Simulation summary

| formula | space group | system | expt. | theory | remark | atomic volume [Å3/atom] |
|---|---|---|---|---|---|---|
| Li2PtAl | F-43m | - | volume 13.47 Å³/atom (diffraction) | HSE06 | - | 13.6 |
| Cs$_{2}$TiBr$_{5}$I | I4mm, tetragonal | ε$_{biax}$ = -1% in the (110) plane | - | PBEsol | - | 34.4 |
| Li2Zn3Al | R-3m | - | - | HSE06 | - | 16.4 |
| Cr3Al | Fm-3m | - | - | PBEsol | doubtful | 12.4 |